Calculated properties

[LDA] ISbW (space group No. 187), constrained to the WAsI lattice: total DOS at the Fermi energy = 0.911 states/eV per atom
[r2SCAN] vanadium mononitride (space group No. 187), constrained to the TaN lattice: total DOS at the Fermi energy = 0.127 states/eV per atom
[r2SCAN+rVV10] AuMgPb8 (space group No. 21) (remark: doubtful): total DOS at the Fermi energy = 0.387 states/eV per atom
[r2SCAN] SnGe (space group F-43m): total DOS at the Fermi energy = 0.005 states/eV per atom, modulus of rigidity (Hill average) = 36.21 GPa, aggregate Young's modulus Y (VRH) = 88.99 GPa, second-order elastic constant C11 = 89.07 GPa, second-order elastic constant C12 = 37.49 GPa, second-order elastic constant C44 = 45.46 GPa
[WC] rock-salt cadmium telluride: total DOS at the Fermi energy = 0.502 states/eV per atom, ⟨vF⟩ = 5.457 10⁵ m/s
[LDA (VWN)] CMoN3TaV2 (space group No. 156): total DOS at the Fermi energy = 0.273 states/eV per atom
[PBE] ordered Ta0.75Nb0.25C (space group No. 221), +2.4% biaxial (001) strain at constant perpendicular cell length: total DOS at the Fermi energy = 0.360 states/eV per atom, ΔE vs. the undeformed cell = 27.95 meV/atom, mean in-plane normal stress in the tension-positive convention = 15.98 GPa
[PBE] CNbTa (space group No. 156): total DOS at the Fermi energy = 0.251 states/eV per atom
[PBEsol] C15 TiCo2 (space group Fd-3m), +3% uniaxial strain along [001], other dimensions held: total DOS at the Fermi energy = 1.518 states/eV per atom, ΔE vs. the undeformed cell = 9.968 meV/atom, uniaxial stress σ (positive in tension) = 9.907 GPa
[LDA (VWN)] CoLa2O6Ti (space group No. 225): total DOS at the Fermi energy = 0.217 states/eV per atom, spin polarisation in the vicinity of the Fermi level = 99.80 %, maximum local spin moment = 0.865 μB [expt.: CoLa2O6Ti (P21/c): ordered moment = 2.88 μB (for Co, 1.5 K, neutron powder diffraction)]
[PBEsol] N2ScTi (space group No. 123): total DOS at the Fermi energy = 0.282 states/eV per atom, ⟨vF⟩ = 6.626 10⁵ m/s, modulus of rigidity (Hill average) = 191.1 GPa, aggregate Young's modulus Y (VRH) = 458.3 GPa, second-order elastic constant C11 = 497.4 GPa, second-order elastic constant C12 = 145.3 GPa
[vdW-DF-cx] AuHgPb8 (space group C222), +3% biaxial strain in the (010) plane: total DOS at the Fermi energy = 0.486 states/eV per atom
[LDA] C2CuNi7 (space group No. 123) (remark: doubtful): total DOS at the Fermi energy = 1.165 states/eV per atom, maximum local spin moment = 0.499 μB
[PBE] Ba2FeHgS4 (space group No. 123), -0.5% isotropic strain within the (110) plane: total DOS at the Fermi energy = 0.301 states/eV per atom, spin polarisation in the vicinity of the Fermi level = -77.93 %, maximum local spin moment = 2.972 μB
[AM05] Sb (space group Pm-3m), at 0.5 GPa: total DOS at the Fermi energy = 0.457 states/eV per atom, ⟨vF⟩ = 16.56 10⁵ m/s
[PBEsol] Al2CoRu (space group No. 123): total DOS at the Fermi energy = 0.559 states/eV per atom, ⟨vF⟩ = 3.926 10⁵ m/s
[PBEsol] ordered Si0.5Ge0.5 (space group No. 225), constrained to the SiSn lattice: total DOS at the Fermi energy = 0.552 states/eV per atom
[LDA] ZnCuO2 (space group P4/mmm): total DOS at the Fermi energy = 0.354 states/eV per atom, ⟨vF⟩ = 4.824 10⁵ m/s
[PBEsol] zirconium mononitride (space group No. 216): total DOS at the Fermi energy = 0.353 states/eV per atom, ⟨vF⟩ = 6.625 10⁵ m/s, energy difference ΔE vs. the rock salt (B1) structure = 413.0 meV/atom
[PBE] Au4PbGeP4 (space group Amm2): total DOS at the Fermi energy = 0.327 states/eV per atom
[PBE] ordered Ta0.5Nb0.5Se4 (space group No. 89): total DOS at the Fermi energy = 0.251 states/eV per atom, modulus of rigidity (Hill average) = 33.27 GPa, aggregate Young's modulus Y (VRH) = 80.92 GPa, second-order elastic constant C11 = 103.8 GPa, second-order elastic constant C12 = 24.45 GPa, second-order elastic constant C13 = 11.14 GPa
[PBEsol] rock-salt ScN (space group Fm-3m): total DOS at the Fermi energy = 0.025 states/eV per atom, modulus of rigidity (Hill average) = 167.2 GPa, aggregate Young's modulus Y (VRH) = 397.9 GPa, second-order elastic constant C11 = 429.4 GPa, second-order elastic constant C12 = 106.5 GPa, second-order elastic constant C44 = 171.1 GPa
[PBE] HfTa3C4 (space group Pmmm) (remark: doubtful: the k-mesh, or the interpolation on it, may be too coarse): total DOS at the Fermi energy = 0.340 states/eV per atom
[PBE] Bi2NaP2Sc (space group No. 6) (remark: doubtful): total DOS at the Fermi energy = 0.505 states/eV per atom
[PBEsol] Al2CHf4O (space group No. 164): total DOS at the Fermi energy = 0.425 states/eV per atom
[LDA] rutile molybdenum dioxide (space group No. 136): total DOS at the Fermi energy = 0.935 states/eV per atom, spin polarisation in the vicinity of the Fermi level = 33.56 %, maximum local spin moment = 0.843 μB
[optB88-vdW] AlIn2S2Te2 (space group No. 156): total DOS at the Fermi energy = 0.418 states/eV per atom
[PBEsol] InLa2O6Ti (space group No. 123): total DOS at the Fermi energy = 0.509 states/eV per atom
[LDA] rock-salt scandium arsenide (space group No. 225): total DOS at the Fermi energy = 0.132 states/eV per atom, modulus of rigidity (Hill average) = 60.77 GPa, aggregate Young's modulus Y (VRH) = 151.5 GPa, second-order elastic constant C11 = 232.3 GPa, second-order elastic constant C12 = 33.16 GPa, second-order elastic constant C44 = 43.16 GPa
[PBEsol] GePb (space group No. 216): total DOS at the Fermi energy = 0.167 states/eV per atom, ⟨vF⟩ = 8.402 10⁵ m/s
[PBEsol] tantalum diselenide, 2D sheet: total DOS at the Fermi energy = 0.686 states/eV per atom, average two-dimensional elastic modulus E2D = 81.16 N/m
[SCAN] cesium tetrachlorochromate(II) (space group No. 139), +2% isotropic strain within the (001) plane: total DOS at the Fermi energy = 0.099 states/eV per atom, spin polarisation in the vicinity of the Fermi level = 100 %, maximum local spin moment = 3.780 μB